Within GGA-PBEsol, MgS$_2$Zn (Pna2$_1$, orthorhombic) (-0.5% (001) biaxial strain) is found to have a computed E$_g$ (direct) of 2.778 eV.
hexagonal lithium zinc antimonide (P6$_3$mc, hexagonal) was studied in r2SCANh, where its computed E$_g$ (direct) equals 1.236 eV.
Al$_2$MgO$_6$Zr (P$\bar{3}$m1, trigonal) was studied in HSE, where its computed E$_g$ (direct) equals 3.224 eV.
Cl$_6$InSeTl (I$\bar{4}$, tetragonal) (under uniaxial strain of -2.4% in the [001] direction) was studied in rev-vdW-DF2, where its computed E$_g$ (direct) equals 2.400 eV.
H$_2$IK (P2$_1$/m, monoclinic) was studied in r2SCAN+D3(BJ), where its computed E$_g$ (direct) equals 5.102 eV.
Ti2HgCl4 (C2/m) (at 1.5 GPa) was studied in rVV10, where its computed E$_g$ (direct) equals 0.268 eV.
SSe$_3$Sr$_6$Te$_2$ (C2/m, monoclinic) (lattice parameters set to Ba$_6$SSe$_3$Te$_2$ values) was studied in HSE, where its computed E$_g$ (direct) equals 2.859 eV.
Within PBEsol+D3(BJ), Ba$_2$Br$_3$H$_3$O$_3$Sr (R3, rhombohedral) (under uniaxial strain of -1% in the [11$\bar{2}$0] direction) is found to have a computed E$_g$ (direct) of 4.051 eV.
InGaSe2 (P3m1) was studied in DD-PBE0, where its computed E$_g$ (direct) equals 1.359 eV.
Within r2SCAN0, Hg2STe (P3m1) (remark: doubtful: the k-mesh, or the interpolation on it, may be too coarse) is found to have a computed E$_g$ (direct) of 0.410 eV.
Ag$_2$InS$_4$Sc (I$\bar{4}$, tetragonal) was studied in PBEsol0+SOC, where its computed E$_g$ (direct) equals 3.254 eV.
Within HSE, Al$_5$As$_2$Sb$_3$ (Cm, monoclinic) (+2.25% equibiaxial strain in (001), other strain components zero) is found to have a computed E$_g$ (direct) of 1.787 eV, a strain-induced change in total energy of 11.90 meV/atom and a direction-averaged in-plane stress σ$_{ip}$ (positive for tension) of 3.035 GPa.
Within HSE, Li2GeO3 (Cmc21) (on the lattice of Li2SiO3) is found to have a computed E$_g$ (direct) of 5.865 eV. In the lab, unstrained Li2GeO3 (Cmc21) shows an optical gap of 6.0 eV.
Within HSE, lutetium oxide fluoride (Pnma, orthorhombic) (lattice parameters set to ScOF values) is found to have a computed E$_g$ (direct) of 7.819 eV.
Within HSE03, I$_3$PZn$_3$ (Pm, monoclinic) (under uniaxial strain of -1.2% in the [100] direction) is found to have a computed E$_g$ (direct) of 2.847 eV.
Within mTASK, Al$_3$As$_4$In (P$\bar{4}$3m, cubic) is found to have a computed E$_g$ (direct) of 2.469 eV.
Within DD-r2SCANH, ScYAlN3 (P-3m1) is found to have a computed E$_g$ (direct) of 2.321 eV.
BeBrCl$_2$Cs (Cc, monoclinic) (under uniaxial strain of +2.4% in the [100] direction) was studied in HSE, where its computed E$_g$ (direct) equals 6.407 eV.
I$_6$LaNa$_2$Tl (R3, rhombohedral) (at 3 GPa) was studied in DD-RSH-CAM, where its computed E$_g$ (direct) equals 4.402 eV.
Within HSE, Cd$_8$S$_6$SeTe (R3m, rhombohedral) is found to have a computed E$_g$ (direct) of 0.529 eV.
Within GGA-PBEsol, Ge$_2$HfO$_8$Sn (Pmmm, orthorhombic) is found to have a computed E$_g$ (direct) of 1.311 eV.
Ca$_2$PtSe (R$\bar{3}$m, rhombohedral) was studied in MS2, where its computed E$_g$ (direct) equals 0.985 eV.
Within r2SCANh, MgTe$_2$Zn (Pmc2$_1$, orthorhombic) (-1.2% (100) biaxial strain) is found to have a computed E$_g$ (direct) of 2.672 eV.
CaIO$_6$RbSr (R3, rhombohedral) (at 5 GPa) was studied in HSE, where its computed E$_g$ (direct) equals 5.413 eV.